DFT results

Formula & Symmetry & Case & lab value & Method & Remark & Result \\
\hline
monoclinic Ba$_2$SrMn$_6$O$_{15}$ & C2/m, no. 12 & - & - & DFT (r2SCAN) & - & maximum atom-resolved spin moment 2.990 μ_B \\
tetragonal LiPbN & P4$_2$/mmc, no. 131 & - & - & DFT-PBE & doubtful: it includes the strain energy of another functional's geometry & E$_{form}$ 0.22 eV atom⁻¹ \\
tetragonal Zr$_2$TiC$_3$ & I4/mmm, no. 139 & - & - & PET-MAD-S 1.6 (machine-learned potential) & - & cell volume per atom 12.3 A^3/atom \\
tetragonal Hf$_2$ZrNbO$_8$ & P$\bar{4}$m2, no. 115 & - & - & MACE-MPA-0 (machine-learned potential) & without LO-TO splitting & ω$_{max}$(Γ) 656 cm^-1 \\
hexagonal La$_5$Sb$_3$ & P6$_3$/mcm, no. 193 & - & formation enthalpy -853.7 kJ/mol (300 K, direct-reaction isoperibol calorimetry) & DFT-PBEsol & - & E$_{form}$ -1.02 eV atom⁻¹ \\
HfZr3O8 & C2/c & - & - & DFT-PBEsol & - & density 7.284 g/cm^3; nearest-neighbor distance averaged over all atoms 2.067 Å; lattice constant a 7.156 Å; b 20.66 Å; c 5.060 Å; conventional unit-cell parameter β 135.0 ° \\
tetragonal SrTiO$_3$ & - & biaxially strained by -3% in the (001) plane, cell otherwise fixed & unstrained SrTiO3 (cubic perovskite, Pm-3m): highest zone-centre phonon 544 cm⁻¹ (single crystal, 300 K, infrared ellipsometry) & DFT-PBE & without LO-TO splitting & ω$_{max}$(Γ) 855 cm^-1 \\
RbLaS2 & R-3m & uniaxially strained by +1.6% along [0001], zero transverse strain & - & PBE+D3(BJ) & - & computed minimum direct band gap 2.684 eV \\